According to HSE06 hybrid DFT, Ca2P2S6 (P21/c) has a computed E_gap of 4.23 eV.
According to HSE06 hybrid DFT, Sr3Al2O6 (R-3) has a computed E_gap of 4.91 eV. Experimentally, Sr3Al2O6 (Pa-3) has a band gap of 6.3 eV.
According to HSE06 hybrid DFT, LaNiO6RuSr (Pc) has a computed E_gap of 2.58 eV.
At the r2SCAN+rVV10 level, BaRh2Ge4S6 (Pbca) shows a computed E_gap of 1.62 eV.
At the G0W0 with spin-orbit coupling level, CaLa2Te4 (I-42d) shows a computed E_gap of 1.97 eV.
According to HSE06 hybrid DFT, Na3SbO4 (P2/c) has a computed E_gap of 4.15 eV.
At the HSE06 hybrid DFT level, BiTiRuO6 (P312) shows a computed E_gap of 1.46 eV.
According to evGW0, Al2(SeO4)3 (R-3) has a computed E_gap of 7.73 eV.
At the r2SCAN meta-GGA level, C3Cr2Ta2 (C2/m) shows a computed E_gap of 0.00 eV.
At the HSE06 hybrid DFT level, La3O6Y (R-3) shows a computed E_gap of 5.39 eV.
According to r2SCAN meta-GGA, Mo2V7W2 (C2/m) has a computed E_gap of 0.00 eV.
At the HSE06 hybrid DFT level, sodalite-type Al6O12Sr4Te shows a computed E_gap of 3.76 eV.
At the r2SCAN+U level, O2Ti (P-31m) shows a computed E_gap of 2.44 eV. Experimentally, O2Ti (anatase, I41/amd) has a band gap of 3.2 eV.
According to HSE06 hybrid DFT, BFH2Mg3O5 (Pm) has a computed E_gap of 5.84 eV.
According to HSE06 hybrid DFT, F6MnNi (R-3) has a computed E_gap of 3.76 eV.
At the G0W0 with spin-orbit coupling level, NbS3-I shows a computed E_gap of 1.10 eV. In experiments on it, the band gap is 1.0 eV (photoconduction edge).